DFT results

Task: estimate the rev-vdW-DF2 result for an isolated sheet of Bi4 Ge1 Sn1 Te8 [C2/m] (thickness of 2 layers).
Answer: calculated band gap 0.6 eV

Q: What does GLLB-SC give for a sheet of beta-PbO [Pbcm] (1 layer)?
A: The calculated band gap is 4.9 eV.
In the lab, bulk PbO (Pbcm) shows a band gap of 2.7 eV (at an unstated temperature).

Task: estimate the PBE result for the (010) surface of TaW [Imma] (9.1 Å film).
Answer: calculated band gap 0.0 eV

Q: What does r²SCAN give for a (0001)-oriented 4H-C surface (H-passivated thin film, t = 8.3 Å)?
A: The calculated band gap is 3.1 eV.
Experiment gives bulk C (diamond, Fd-3m) a band gap of 5.47 eV.

Q: What does HSE06@PBE give for a sheet of beta-InSe [P63/mmc] (1 layer)?
A: The calculated band gap is 2.3 eV.
Experimentally, bulk InSe (P63/mmc) has a band gap of 1.34 eV (single crystal, 17 K, optical absorption edge).

Q: What does LDA give for O3 Ti1 V1 [R3c]?
A: The calculated band gap is 0.0 eV.

Task: estimate the PBE+D3 result for a (010)-oriented Al1 Ga1 N2 surface [Cm] (6.3 Å thick).
Answer: calculated band gap 2.4 eV

Q: What does r2SCANh give for a sheet of ZrSnS4 [P2/m] (3 layers)?
A: The calculated band gap is 1.0 eV.

Q: What does PBE0@PBE give for Ga1 In1 P2 [Pmn2₁]?
A: The calculated band gap is 2.5 eV.
In the lab, Ga0.5In0.5P (alloy, F-43m) shows a band gap of 1.9 eV (298 K, direct, random alloy (disordered Ga/In)).

Q: What does LDA (VWN) give for an isolated sheet of 1T-SnSSe (1 ML)?
A: The calculated band gap is 0.8 eV.
Experimentally, SnSSe (alloy, P-3m1) has a band gap of 1.59 eV (nanostructure, diffuse reflectance).

Q: What does PBE0@PBE give for a (100)-oriented Ag3 P1 S4 surface [Pmn2₁] (3.8 Å thick)?
A: The calculated band gap is 3.5 eV.
Experimentally, bulk Ag3 P1 S4 (Pmn21) has a band gap of 2.43 eV (powder, diffuse reflectance).